DFT results

tetragonal CuCaBN (P4/nmm, no. 129) / r²SCAN / electronic DOS in a window of about ±0.2 eV centered on the Fermi energy: 0.270 states/eV per atom
Ca2LaCu (P4mm) / GGA-PBEsol / ρ_0λ averaged over transport directions: 17.54 10⁻¹⁶ Ω m² / product of resistivity and electron mean free path in the ab plane: 17.17 10⁻¹⁶ Ω m² / c-axis resistivity–mean free path product: 18.34 10⁻¹⁶ Ω m² / Poisson's ratio (Hill): 0.263 / longitudinal sound velocity v_l (polycrystalline): 3.528 km s⁻¹ / v_t (polycrystal): 2.001 km s⁻¹
Sr3Sc2O5Te (P4/mmm) / r2SCANh / theoretical band gap: 3.27 eV
orthorhombic SnPtBaGe2 (Fmm2, no. 42) / HSE / mean atomic volume: 23.3 Å³ per atom
Cd4HgS4Se (R3m) / PET-OMat-S (machine-learned potential) / formation energy per atom: -0.53 eV/atom
rhombohedral Rb4SeTe (R-3m, no. 166) / r²SCAN / effective mass of electrons: 0.32 m_e
tetragonal AlMn2AgO4 (I-42m, no. 121) / GGA-PBEsol (remark: not the ground state) / mean atomic volume: 12.7 Å³ per atom
CrB-type ScSi (Cmcm), at 7.5 GPa / DFT-LDA / mean atomic volume: 16.2 Å³ per atom
monoclinic B2BrI5 (Pm, no. 6) / PET-OMat-S+D3(BJ) (machine-learned potential) / incompressibility: 6 GPa
monoclinic Bi2ScSbSe2Te4 (Pm, no. 6) / HSE06+D3(BJ) / mean atomic volume: 29.2 Å³ per atom
Cd5STe4 (I-4), +2.25% shear strain between [001] and [110] / PET-OMat-S (machine-learned potential) (remark: without LO-TO splitting) / highest optical phonon frequency at Γ: 235 cm^-1
rhombohedral ZnHgCd2Te4 (R3m, no. 160) / Stillinger-Weber (force field) / mean atomic volume: 32.4 Å³ per atom
IrPdSi2 (Pmn21) / r²SCAN / electronic DOS in a window of about ±0.2 eV centered on the Fermi energy: 0.158 states/eV per atom
thortveitite (Sc2Si2O7) (C2/m, no. 12), +1% [001] uniaxial strain, lateral dimensions fixed / GGA-PBEsol (remark: without LO-TO splitting) / highest optical phonon frequency at Γ: 1120 cm^-1
monoclinic Ga2Cu4Pt5Ni (C2/m, no. 12), under 12 GPa / r²SCAN / frequency of the lowest Γ-point optical mode (negative values denote imaginary frequencies): 29.20 cm^-1
tetragonal Pb2Au2La (I4/mmm, no. 139) / WC / formation energy per atom: -0.34 eV/atom
tetragonal ZnMgO2 (P4/mmm, no. 123), under uniaxial strain of -0.5% in the [110] direction / GGA-PBEsol / mean atomic volume: 9.5 Å³ per atom
monoclinic SnCaBa2Se4 (P2/m, no. 10) / GGA-PBEsol (remark: doubtful) / effective mass of electrons: 0.42 m_e
cubic ZnO (F-43m, no. 216), biaxial ε_∥ = -1.6%, (110) plane / MACE-MPA-0 (machine-learned potential) / mean atomic volume: 12.2 Å³ per atom [experimental value: unstrained ZnO (P63mc): volume = 11.80 Å³/atom (diffraction)]
hexagonal InNi3 (P6_3/mmc, no. 194), biaxial ε_∥ = +3%, (11-20) plane / PET-OMat-S (machine-learned potential) / frequency of the lowest Γ-point optical mode (negative values denote imaginary frequencies): 77.18 cm^-1
rhombohedral HgSr2O3 (R-3m, no. 166) / GGA-PBEsol / single-crystal elastic constant C13: 54.32 GPa / single-crystal elastic constant C33: 185.4 GPa / single-crystal elastic constant C44: 5.40 GPa / Poisson's ratio (Hill): 0.392
Fe2Ni (Fd-3m) / HSE (remark: doubtful) / formation energy per atom: 0.20 eV/atom
SnSb2Te4 (R-3m) / rVV10 / frequency of the lowest Γ-point optical mode (negative values denote imaginary frequencies): 33.36 cm^-1
Cd5S4Se (Cm), +1.5% uniaxial strain along [010] / Stillinger-Weber (force field) / mean atomic volume: 25.6 Å³ per atom